DFT results

rutile HfO2 in P42/mnm was studied in HSE, where its calculated band gap equals 5.63 eV. When HfO2 (phase not stated) is measured, the band gap is 5.6 eV (approximate, gate dielectric).

Within r2SCAN+rVV10, AgAlSe2 in Pna21 is found to have a calculated band gap of 1.91 eV. Experimentally, AgAlSe2 (I-42d) has a band gap of 2.55 eV.

Within HSE, F2V in Pbcn is found to have a calculated band gap of 3.83 eV.

Al3CaF12NO2 in R-3m was studied in HSE, where its calculated band gap equals 5.40 eV.

Ga12HgK4P6Sb4 in I-43m was studied in HSE, where its calculated band gap equals 1.40 eV.

B4F4H16P4 in P21/m was studied in HSE, where its calculated band gap equals 6.75 eV.

Within HSE, O24Te7W in R-3 is found to have a calculated band gap of 3.23 eV.

Within HSE, LuAlO3 in P63cm is found to have a calculated band gap of 5.63 eV.